* Cr$_{3}$O$_{6}$H$_{2}$ (space group Cm): DFT-r2SCAN site magnetic moment (max.) 2.27 Bohr magnetons, spontaneous magnetization 0.99 T, magnitude of the spin polarization at the Fermi level 100 %, energy of the lowest non-ferromagnetic order relative to the ferromagnetic state 5 meV per magnetic atom
* In2AlRhS6 (space group R3): r²SCANh computed direct gap E$_{g}$^dir 2.20 eV, density ρ 4.76 g/cc, ΔE vs. competing phases 46 meV/atom
* CaIrBO5 (space group C2/c): DFT-r2SCAN site magnetic moment (max.) 0.51 Bohr magnetons, spontaneous magnetization 0.00 T, magnitude of the spin polarization at the Fermi level 0.0 %, energy of the lowest non-ferromagnetic order relative to the ferromagnetic state -11 meV per magnetic atom
* La2MgFeO6 (space group C2/m): r²SCAN+U heat of formation -2.99 eV/atom
* CaLa2HfO6 (space group R3): DFT-HSE06 heat of formation -3.48 eV/atom
* Ruddlesden-Popper Co$_{2}$K$_{3}$F$_{7}$: DFT-r2SCAN density ρ 3.56 g/cc, ΔE vs. competing phases 15 meV/atom, cohesion energy 4.17 eV/atom
* rock-salt YbO: DFT-PBE density ρ 11.23 g/cc, ΔE vs. competing phases -360 meV/atom, cohesion energy 5.24 eV/atom, density of states at the Fermi energy 0.59 per eV per atom
* NbSb$_{2}$ (space group C2/m): DFT-PBE compression modulus 96 GPa
* Li$_{4}$SiO$_{4}$ (space group Cm): r²SCAN, harmonic lowest zone-center optical phonon frequency from r2SCAN (imaginary modes shown as negative) 248 cm^-1, maximum Γ-point phonon frequency ω$_{max}$ (r²SCAN, no non-analytic term correction) 905 cm^-1, lowest phonon frequency at cell-doubling wave vectors from r2SCAN (negative values denote imaginary modes) 116 cm^-1, max. imag. phonon freq. (r2SCAN, listed as negative, 0 if none) 0 cm^-1, r²SCAN maximum phonon frequency ω$_{max}$ 1020 cm^-1, r²SCAN mean phonon frequency 473 cm^-1
* LuMnV2O6 (space group Pmc21): DFT-r2SCAN density ρ 6.85 g/cc, ΔE vs. competing phases 24 meV/atom, cohesion energy 6.22 eV/atom, density of states at the Fermi energy 0.14 per eV per atom
* Cs2TcI6 (space group Fm-3m): DFT-r2SCAN site magnetic moment (max.) 2.40 Bohr magnetons, spontaneous magnetization 0.00 T, energy of the lowest non-ferromagnetic order relative to the ferromagnetic state -8 meV per magnetic atom
* orthorhombic PbF$_{2}$: DFT-r2SCAN compression modulus 52 GPa; vs measured: bulk modulus = 47 GPa (cotunnite type, orthorhombic, high-pressure synchrotron powder XRD)
* MnBO$_{3}$ (space group C2/c): DFT-PBE density ρ 4.04 g/cc, ΔE vs. competing phases 23 meV/atom
* InPt$_{4}$Ce (space group F$\bar{4}$3m): DFT-r2SCAN density ρ 15.53 g/cc, cohesion energy 5.72 eV/atom
* SmPdHg (space group P-62m): DFT-PBE density ρ 11.16 g/cc, ΔE vs. competing phases -32 meV/atom, density of states at the Fermi energy 0.77 per eV per atom
* KPt2Cu3 (space group P6/mmm): DFT-r2SCAN net magnetic moment μ 0.00 μB/atom
* Pt$_{3}$La$_{4}$ (space group I$\bar{4}$3d): DFT-PBEsol heat of formation -0.95 eV/atom
* Mg2MnO3 (space group P-3m1): r²SCAN+U heat of formation -2.67 eV/atom
* NbS$_{2}$ (space group R3m): DFT-PBE density ρ 3.92 g/cc, ΔE vs. competing phases -14 meV/atom, cohesion energy 5.43 eV/atom, density of states at the Fermi energy 0.95 per eV per atom; vs measured: density = 4.4 g/cm³ (rhombohedral, 298 K); NbS2 (phase not stated): cohesive energy = 5.68 eV per atom
* CoSbO$_{4}$ (space group I4$_{1}$md), double counting: following, kelvin: 600: PBEsol+DMFT at 600 K magnetic-ion contribution to the states at the poorer edge of the DMFT gap (0 if there is no gap or a wide band sets it) 0.0 %
* NaIO2F2 (space group Cmcm): DFT-r2SCAN heat of formation -1.51 eV/atom; vs measured: formation enthalpy = -848.7 kJ/mol, or -1.466 eV/atom (298 K, solution calorimetry)
* Ce$_{2}$La$_{2}$O$_{7}$ (space group Fd$\bar{3}$m): DFT-HSE06 computed VBM–CBM gap 4.01 eV
* Yb$_{2}$SiO$_{4}$ (space group C2/m): DFT-r2SCAN net magnetic moment μ 0.00 μB/atom
* KC$_{9}$ (space group C2/m): r²SCAN+rVV10 average volume per atom 12.6 Å^3/atom
* Ga$_{2}$MnCuO$_{5}$ (space group C2/m): r²SCAN+U heat of formation -1.79 eV/atom
* SbBO$_{3}$ (space group R3): DFT-PBE average volume per atom 34.2 Å^3/atom
* CdPb$_{2}$F$_{6}$ (space group P$\bar{3}$m1): DFT-PBE net magnetic moment μ 0.00 μB/atom
* ThLa$_{2}$O$_{4}$Cl$_{2}$ (space group I4/mmm): DFT-r2SCAN compression modulus 92 GPa
* Co$_{3}$Tl$_{2}$Se$_{4}$ (space group Ibam): DFT-r2SCAN net magnetic moment μ 0.00 μB/atom
* Pd3Se5Cl (space group P-1): r²SCAN+rVV10 heat of formation -0.38 eV/atom
* RbGeCl3 (space group P21/m): r²SCAN+rVV10 density ρ 2.97 g/cc, ΔE vs. competing phases -28 meV/atom, cohesion energy 3.33 eV/atom
* ZnCdCa (space group Imm2): DFT-r2SCAN density ρ 5.16 g/cc, density of states at the Fermi energy 0.50 per eV per atom